First-principles data

Compound	Symmetry	System	Method	Remark	Result	experiment
Ba3PtPd4Au4	P2	2 + 2 superlattice	DFT-PBEsol	-	density of states within about 0.4 eV of the Fermi level 0.319 states/eV per atom	-
Co4Ir	No. 12	-	DFT (LDA)	-	density of states within about 0.4 eV of the Fermi level 1.562 states/eV per atom; spin polarisation near the Fermi level -11.86 %; largest spin moment on one atom 1.319 μB	-
CuLiSr2P2	No. 25	2 + 2 superlattice	DFT-HSE06	-	calculated band gap 0.57 eV	-
ordered Sn0.5Ge0.5Se2	No. 82	3 + 3 superlattice	DFT-r2SCAN	-	onset of strong absorption (10 per μm) 2.325 eV; reflectance at 589 nm 28.88 %; refractive index at 589 nm 3.323; extinction coefficient at 589 nm 0.032; refractive index at 193 nm 1.865; extinction coefficient at 193 nm 1.761	-
InCuAu4	No. 65	-	r²SCAN+SOC	doubtful: it includes the strain energy of another functional's geometry	formation energy -0.07 eV/atom	-
NiCu	No. 164	2 + 2 superlattice	DFT-r2SCAN	-	calculated band gap 0.00 eV	-
ordered Sn0.25Si0.75	No. 122	-	LMBJ	-	hole mass (harmonic mean over directions) 0.269 m_e	-
CuCaSb	No. 216	-	PET-OMAD-S (machine-learned potential)	-	volume 22.2 Å³/atom	CuCaSb (P63/mmc): volume = 23.29 Å³/atom (diffraction)
Cu2CrSbTe4	R-3m	2 + 2 superlattice	DFT-r2SCAN	-	density 5.412 g/cm³; mean distance to the nearest neighbour 2.546 Å; lattice constant a 4.232 Å; lattice constant c 96.28 Å; mean distance from Cr to its 6 nearest neighbours 2.808 Å; mean distance from Sb to its 6 nearest neighbours 3.033 Å	-
α-copper gallium oxide	-	-	AM05	-	electron effective mass 0.47 m_e	-
ordered Sr0.5Ca0.5GeN	No. 99	1 + 1 superlattice	optB88-vdW	-	volume 18.0 Å³/atom	-
Ni4Co4N	No. 25	2 + 2 superlattice	SevenNet-l3i5 (machine-learned potential)	-	shear modulus (Hill average) 73.82 GPa; Young's modulus (Hill average) 202.2 GPa; Poisson's ratio (Hill average) 0.369; longitudinal speed of sound in a polycrystal 6.433 km/s; transverse speed of sound in a polycrystal 2.929 km/s; elastic Debye temperature 450.5 K	-
ordered SrAl0.5In0.5Bi2	No. 51	2 + 2 superlattice	PET-MAD-S 1.6 (machine-learned potential)	-	shear modulus (Hill average) 12.16 GPa; Young's modulus (Hill average) 32.72 GPa; Poisson's ratio (Hill average) 0.345; longitudinal speed of sound in a polycrystal 2.561 km/s; transverse speed of sound in a polycrystal 1.245 km/s; elastic Debye temperature 133.3 K	-
Zn2Au3Ta	No. 123	-	DFT-PBEsol	-	formation energy -0.19 eV/atom	-
AgCuY2Sr2SeSTe4	No. 38	1 + 1 superlattice	DFT-r2SCAN	-	density 5.687 g/cm³; mean distance to the nearest neighbour 2.750 Å; lattice constant a 10.71 Å; lattice constant b 4.322 Å; lattice constant c 14.46 Å; mean distance from Cu to its 4 nearest neighbours 2.582 Å	-
BiLuYO2	No. 65	1 + 1 superlattice	DFT-PBEsol	doubtful	reflectance at 589 nm 13.73 %; refractive index at 589 nm 2.168; extinction coefficient at 589 nm 0.128	-